Crystal & Symmetry & System & Method & Remark & Result & expt. \\
\hline
Sn2Si3C2Ge3 & Cm & - & LDA & - & density of states within about 0.4 eV of the Fermi energy 0.177 states/eV per atom & - \\
VSn2PtS8 & P2 & - & MACE-MPA-0 (machine-learned potential) & doubtful: it includes the strain energy of another functional's geometry & formation enthalpy -0.44 eV/atom & - \\
Ti4Ni4PtGeSi2 & Pm & - & PBEsol & doubtful: it includes the strain energy of another functional's geometry & ΔE_mix vs. P21/m Ti2Ni2GeSi and P21/m Ti2Ni2PtSi 17.30 meV per atom & - \\
PbSi2N4 & I-42d & In_Pb, site fraction 1/4 & PBE & - & net μ_spin per cell 1 μB; largest atomic spin magnetic moment 0.060 μB & - \\
HfAgGa2 & P4/mmm & neutral Hf_Ag, pure-element reservoirs, 32-atom supercell & r2SCAN+rVV10 & doubtful: it includes the strain energy of another functional's geometry & formation energy -0.14 eV & - \\
B1 magnesia (001) & - & thickness t = 8.4 Å & PBE & - & CBM depth below vacuum 1.60 eV & MgO (Fm-3m): electron affinity 1 eV \\
molybdic oxide-II & P2_1/m & atomically thin sheet, 2L & vdW-DF-cx & - & cleaving energy 0.36 J m-2 & - \\
MnP-type platinum monogermanide & - & - & PBE & doubtful: it includes the strain energy of another functional's geometry & formation enthalpy -0.45 eV/atom & formation enthalpy -90.79 kJ/mol (direct synthesis calorimetry) \\
Ge4Si & C2/m & (100) surface, 5.7 Å film, hydrogen-capped & LDA & doubtful: the cell's symmetry or starting geometry may have kept it from a lower structure & surface energy γ relative to the bulk crystal and gas-phase H2 0.323 J m-2 & - \\
WMo3Se2Te6 & Pm & - & r2SCAN & doubtful: it includes the strain energy of another functional's geometry & formation enthalpy -0.37 eV/atom & - \\
Al3P2As (010) & Imm2 & thickness t = 17.8 Å & WC & - & VBM depth below vacuum 5.47 eV & - \\
BaSrPd4As4 & C2/m & neutral As vacancy (site 1 of 2), 30-atom cell, from the pure elements & PBE & - & formation energy 1.35 eV & - \\
CdHgSTe & P3m1 & ε_biaxial = +0.8%, strain plane (0001) in the ordered-cell basis & PBEsol & - & calculated HOMO-LUMO gap 0.000 eV & - \\
Ge2SiN4 (010) & P2_1/m & thickness t = 7.5 Å & LDA & - & CBM depth below vacuum 5.18 eV & - \\
L12 PtAu3 (111) & - & thickness t = 9.3 Å & LDA & doubtful & density of states within about 0.2 eV of the Fermi energy 0.498 states/eV per atom & - \\
tetragonal SrTiO3 & I4/mcm & - & MACE-MPA-0+D3(BJ) (machine-learned potential) & - & formation enthalpy -3.39 eV/atom & SrTiO3 (Pm-3m): formation enthalpy -1672.4 kJ/mol, or -3.4666 eV/atom (298 K) \\